Calculated properties

Formula & Space group & Case & expt. & Theory & Remark & Result \\
\hline
NbRh₂ & #181 & at 4.5 GPa & - & PBE & - & a-axis lattice constant 4.829 angstrom; unit cell dimension c 6.777 angstrom; crystal density 10.87 g/cm3; average nearest-neighbor distance 2.646 angstrom; mean distance d_avg of the 10 nearest atoms from the Rh site 2.736 angstrom \\
NaCrO₂ & #12 & - & - & LDA+U & - & net magnetic moment μ 0.00 μB/atom \\
MoTiCr₂N₄ & #10 & - & - & MACE-MPA-0 (machine-learned potential) & - & B0 228 GPa \\
WMoSe₂Te₂ & #156 & at 1.5 GPa & - & PBE+D3(BJ) & - & a-axis lattice constant 3.367 angstrom; unit cell dimension c 13.01 angstrom; crystal density 9.012 g/cm3; average nearest-neighbor distance 2.593 angstrom; distance from molybdenum to the closest atom in its first coordination shell 2.531 angstrom; largest Mo–ligand distance in the first coordination shell 2.705 angstrom \\
AuBr & #141 & at 2 GPa & AuBr (I41/amd) at ambient pressure: volume 27.85 Å³/atom (diffraction) & MACE-MPA-0 (machine-learned potential) & - & average volume per atom 28.6 A^3/atom \\
Li2O3 & Pn-3m & - & - & r2SCAN+D3(BJ) & - & average volume per atom 8.5 A^3/atom \\
MnCo₂GaC & #123 & - & - & PBE & - & net magnetic moment μ 0.51 μB/atom \\
A15 V3Ga & Pm-3n & - & - & PBE & doubtful & net magnetic moment μ 0.16 μB/atom \\